Crystal; Symmetry; System; Functional; Result; experimental value
Ag-Au compound AgAu2; #63; +0.5% biaxial strain in the (001) plane; PBE; "lattice parameter a 4.193 angstrom; unit-cell edge length b 12.43 angstrom; cell length c 4.127 angstrom; theoretical density 15.50 g/cm³; average nearest-neighbor distance ⟨d_NN⟩ 2.920 angstrom; shortest Ag–neighbor distance in the first coordination shell 2.926 angstrom"; -
Zr2Ti2Fe5Ni3; P63/mmc; -; PBE; V/N 13.5 A^3/atom; -
monoclinic Nb6C5; C2/m; +2.4% uniaxial strain along [100]; PET-OMat-S (machine-learned potential); V/N 12.6 A^3/atom; unstrained Nb6C5 (C2/m): volume = 12.00 Å³/atom (diffraction)
PtPd2Li2SN8; #12; +2.25% shear strain between [010] and [001]; PBE; "average nearest-neighbor distance ⟨d_NN⟩ 1.898 angstrom; shortest Pd–neighbor distance in the first coordination shell 2.046 angstrom; longest Pd bond length in the first coordination shell 2.093 angstrom"; -
ruthenium palladium nickel germanide (RuPdNi2Ge4); #6; +1.5% biaxial strain in the (001) plane; LAK; mean density of states in a window of roughly ±0.2 eV centred on E_F 0.341 states/eV per atom; -
ilmenite cadmium metastannate; #148; -1.5% biaxial strain in the (0001) plane; PBEsol+D3; V/N 12.9 A^3/atom; -
MoSSe; #164; +1.5% uniaxial strain along [0001]; PBE0; calculated lowest direct band-gap energy E_dir 2.915 eV; -
PbNdZnTaO6; F-43m; -; PBE; maximum atom-resolved spin moment 2.978 μ_B; -
titania; #154; -; PBEsol; V/N 19.7 A^3/atom; TiO2 (P42/mnm): volume = 10.38 Å³/atom (diffraction)
Hg3S2Se; #146; -; Stillinger-Weber (force field); bulk modulus B 62 GPa; -
Ti-Mo compound TiMo; #65; +3.38% shear strain between [100] and [010]; WC; "mean density of states in a window of roughly ±0.2 eV centred on E_F 1.139 states/eV per atom; Fermi-surface average of v_F 4.620 10⁵ m/s"; -
lithium tin hydride (LiSnH3); #99; -; PBE; calculated lowest direct band-gap energy E_dir 0.392 eV; -